crystal & symmetry & theory & volume per atom [Å^3/atom] & experiment \\
\hline
Mn3Cr3W2O16 & P1 & r2SCAN+U & 11.2 & - \\
C5H9NO4 & Ibam & r2SCAN+rVV10 & 8.8 & volume 9.44 Å³/atom (295 K, diffraction) \\
La4P3Te & P63/mmc & r2SCAN+rVV10 & 29.2 & - \\
C8H19N3O2SSn2 & P-1 & r2SCAN+rVV10 & 10.3 & - \\
K2Y4Sn2S11 & P4/ncc & r2SCAN+rVV10 & 27.2 & - \\
Hf2Ir3Al & P63/mmc & r²SCAN & 16.3 & - \\
ZnMnN & R3m & r²SCAN & 11.8 & - \\
Rb2KMg2Cl7 & I4/mmm & r2SCAN+rVV10 & 26.4 & - \\
Sr3Y2O6 & I4/mmm & r²SCAN & 17.1 & - \\
CdPdBr5 & C2/c & r2SCAN+rVV10 & 27.9 & - \\
K3TlCe2Se6 & C2/m & r2SCAN+rVV10 & 30.8 & - \\
CsCuPu2S4 & Cmcm & r²SCAN & 25.5 & - \\
ScNiSi & Pnma & r²SCAN & 14.7 & volume 14.81 Å³/atom (diffraction) \\
Ba6NiZn & P-31c & r²SCAN & 52.3 & - \\
La5Zn4Sn & P4/mmm & r²SCAN & 27.3 & - \\
Zn3AsICl2 & Pm & r2SCAN+rVV10 & 26.6 & - \\